DFT results

| compound | space group | case | method | atomic volume [Å3/atom] | expt. |
|---|---|---|---|---|---|
| CsAlTiO4 | F-43m | - | r2SCAN meta-GGA | 19.8 | - |
| Cs₂Si₂S₅ | I4̄2m, No. 121 | - | GGA-PBE | 33.3 | - |
| TlAgS | Cmcm, No. 63 | - | r2SCAN meta-GGA | 26.2 | - |
| NpBC | Cmcm, No. 63 | - | r2SCAN meta-GGA | 12.6 | - |
| Mo3Se4S2 | Cmcm | - | r2SCAN meta-GGA | 20.9 | - |
| SrAuAl2Si | I4mm | - | GGA-PBE | 20.6 | - |
| ScAlN₂ | R3̄m, No. 166 | - | r2SCAN meta-GGA | 9.8 | - |
| Cu₄Mn₇O₁₆ | C2/m, No. 12 | - | HSE06 hybrid DFT | 10.4 | - |
| LiFeNiGe | F-43m | - | r2SCAN meta-GGA | 11.9 | - |
| RaBaFe4O8 | P-31m | - | r2SCAN+U | 16.0 | - |
| CoP | Pnma | - | GGA-PBE | 11.5 | volume 11.66 Å³/atom (diffraction) |
| Hg₃Rh₂S₆ | C2/m, No. 12 | - | r2SCAN+rVV10 | 21.1 | - |
| BaCuCrS3 | Cmcm | - | r2SCAN meta-GGA | 20.1 | - |
| alpha-PdCl₂ | - | - | r2SCAN+rVV10 | 22.4 | volume 23.33 Å³/atom (diffraction) |
| Tl₂Cd₂Te₃ | C2/m, No. 12 | - | r2SCAN meta-GGA | 35.8 | - |
| SrCu₂SiSe₄ | Ama2, No. 40 | - | GGA-PBE | 26.2 | - |
| MgH₂SO₄F₂ | C2/c, No. 15 | - | r2SCAN+rVV10 | 11.4 | - |
| Tl₂BaTe₂ | R3̄m, No. 166 | - | optB88-vdW | 39.4 | - |
| Li₄FeNiSi₆ | P3̄m1, No. 164 | - | r2SCAN meta-GGA | 13.3 | - |
| NdSbTe | P4/nmm, No. 129 | - | GGA-PBEsol | 28.8 | - |
| Ba₃Ni₂F₁₀ | Amm2, No. 38 | - | r2SCAN meta-GGA | 15.9 | - |
| K₂Co(CO₃)₂ | P2₁, No. 4 | - | r2SCAN+rVV10 | 12.2 | - |
| GeB₂O₃F₂ | P31m, No. 157 | - | r2SCAN meta-GGA | 9.9 | - |
| Ba₃U₂Zr₂O₁₃ | I4/mmm, No. 139 | nonmagnetic calculation | r2SCAN meta-GGA | 14.8 | - |